First-principles data

At the PBE level, Rh₃Ir₃HfAs₄ [Amm2, no. 38] (under biaxial strain of +2% in the (100) plane) shows a lattice strain Δd/d_0 of the (100) planes of -2.684 %.

In the lab, ZnWO4 (P2/c) shows a bulk modulus of 153 GPa (ultrasonic velocities). At the rVV10 level, ZnWO4 [C2/c] shows a bulk modulus B of 64 GPa.

According to PET-OMAD-S (machine-learned potential), SnSi7 [P-43m] (+1% biaxial strain in the (001) plane, other dimensions held) (remark: without LO-TO splitting) has a highest Γ-point phonon frequency of 466 cm-1.

At the revPBE level, ordered GaP₀.₆₂₅As₀.₃₇₅ [Pm, no. 6] shows a calculated E_gap of 0.81 eV.

At the PBEsol level, Cu₂AuTi [P4/mmm, no. 123] (under biaxial strain of -1% in the (001) plane) shows a density of electronic states g(E) within roughly 0.2 eV on either side of the Fermi level of 0.790 states/eV per atom, a DOS spin polarization near E_F of 22.61 %, a max. atomic spin moment m_s of 0.349 μB, an energy difference ΔE with respect to the unstrained lattice of 1.346 meV per atom and a mean biaxial stress (tension positive) of -1.338 GPa.

At the rSCAN level, an isolated sheet of ordered Sn₀.₂₅Ge₀.₇₅Se (biaxial in-plane strain ε = -0.8%) (remark: doubtful: it relaxed to a cell whose proportions differ from the given one's by over 8%) shows a conduction band minimum below the vacuum level of 3.39 eV.

In experiments on AlSb (F-43m), the density is 4.26 g/cm³ (300 K). According to PBEsol, aluminum antimonide (AlSb) [Pm-3m, no. 221] has a calculated density of 5.696 g/cm^3, an average distance from each atom to its closest neighbor of 3.043 Å, a lattice parameter a of 3.513 Å and a ⟨d⟩ from the Al site to its 8 NNs of 3.043 Å.

At the LDA level, ordered Ta₀.₂₅Nb₀.₇₅N [P-6m2, no. 187] (under biaxial strain of +1% in the (10-10) plane) shows a V/N of 10.5 Å3/atom.

According to PBE+D3(BJ), Nb₂S₂TeSe [R3m, no. 160] (under biaxial strain of -0.75% in the (0001) plane) has a lattice strain Δd/d_0 of the (0001) planes of 0.166 %.

At the PBEsol level, W₂Ta [Fmmm, no. 69] (under uniaxial strain of +2.4% in the [001] direction) shows a lattice parameter a of 3.165 Å, a b-axis lattice constant of 4.494 Å, a lattice constant c of 13.82 Å, a calculated density of 18.54 g/cm^3, an average distance from each atom to its closest neighbor of 2.742 Å and a minimum first-shell distance around W of 2.738 Å.

Measurements on unstrained FeCo (Pm-3m) find a volume of 11.66 Å³/atom (diffraction). According to LDA, FeCo [P-6m2, no. 187] (under uniaxial strain of +1% in the [0001] direction) (remark: doubtful) has a V/N of 9.7 Å3/atom.

As measured, unstrained ZrO2 (tetragonal, P42/nmc) has a band gap of 5.8 eV. At the GW (G0W0@PBE) level, zirconia (ZrO₂) [P4₂/nmc, no. 137] (under biaxial strain of -2.4% in the (001) plane) shows a calculated E_gap of 5.72 eV.

According to MACE-MPA-0 (machine-learned potential), RuHfCa₂O₆ [C2/m, no. 12] has a G_H of 63.86 GPa and an E_VRH of 169.8 GPa.

At the PBEsol level, Hg₂ZnCdTe₄ [P-42m, no. 111] (under uniaxial strain of +1% in the [001] direction) (remark: without LO-TO splitting) shows a highest Γ-point phonon frequency of 168 cm-1.

At the LDA level, Zn₃CoO₄ [Pm, no. 6] shows a total magnetic moment per atom of 0.00 μ_B/atom.

As measured, unstrained ZnO (hexagonal, P63mc) has a band gap of 3.3 eV. At the PBE+D3(BJ) level, wurtzite zinc oxide (under biaxial strain of +0.75% in the (0001) plane) shows a calculated E_gap of 0.76 eV.

At the PBEsol level, ordered SnS₀.₂₅Se₀.₇₅ [P4/mmm, no. 123] shows a frequency of the lowest Γ-point optical mode (negative values denote imaginary frequencies) of -39.90 cm-1.

At the r²SCAN level, Cd₃Y [Fm-3m, no. 225] (at 1 GPa) shows a frequency of the lowest Γ-point optical mode (negative values denote imaginary frequencies) of 99.75 cm-1.

At the r²SCAN level, InAl3AsBi3 [Cm] (-2.4% biaxial strain in the (001) plane) shows a longest center-to-vertex distance in the Al coordination polyhedron of 2.824 Å and a lattice strain Δd/d_0 of the (001) planes of 2.019 %.

According to PBE+D3(BJ), CuVPCl [Fmm2] (remark: not the ground state) has a total magnetic moment per atom of 0.00 μ_B/atom.

According to HSE06@PBE, BiSb3Se2Te4 [Cm] (+1.6% biaxial strain in the (001) plane) (remark: doubtful: the gap is so narrow that the bands may be crossed or inverted) has a calculated E_gap of 0.13 eV.

At the PBEsol level, AlBi₂ScO₆ [R3, no. 146] shows a formation energy of -2.14 eV per atom.

According to PBE, rocksalt cadmium oxide has a G_H of 43.75 GPa, an E_VRH of 117.8 GPa, a C11 of 179.4 GPa, a C12 of 101.1 GPa, a C44 of 47.10 GPa and a ν_VRH of 0.346.

At the r²SCAN level, monoclinic silver carbonate (uniaxial ε_[010] = -2.4%, ε_⊥ = 0) shows an average distance from each atom to its closest neighbor of 1.591 Å, a minimum first-shell distance around O of 1.284 Å and a longest center-to-vertex distance in the O coordination polyhedron of 1.300 Å.

At the PET-OMat-S (machine-learned potential) level, SnCd₂GeAs₄ [Aem2, no. 39] shows a V/N of 28.2 Å3/atom.

At the LDA level, Ni₈CN [Fm-3m, no. 225] shows a total magnetic moment per atom of 0.22 μ_B/atom.

At the MS2 level, WMoO4 [P-6m2] (-3% biaxial strain in the (0001) plane) shows a conduction-band effective mass of 0.65 m₀.

At the PBEsol level, TiCu [Pm-3m, no. 221] (with the lattice vectors of CuZr) shows an average distance from each atom to its closest neighbor of 2.793 Å and a ⟨d⟩ from the Ti site to its 8 NNs of 2.793 Å.

According to PBEsol, nickel oxide (NiO) [R-3m, no. 166] (under uniaxial strain of +2% in the [11-20] direction) (remark: doubtful) has a conduction-band effective mass of 0.92 m₀.

At the PBEsol level, CaZn2 [Imma] (at 1 GPa) shows a V/N of 19.7 Å3/atom.

According to PBEsol, Cr₂LiNaF₈ [Immm, no. 71] (under biaxial strain of +2.4% in the (100) plane) (remark: doubtful) has a m_h* (harmonic average over directions) of 6.164 m₀.

At the GW (G0W0@LDA) level, MoSeTe [P-3m1, no. 164] (under biaxial strain of -2.4% in the (0001) plane) (remark: doubtful) shows a calculated lowest direct bandgap of 1.560 eV.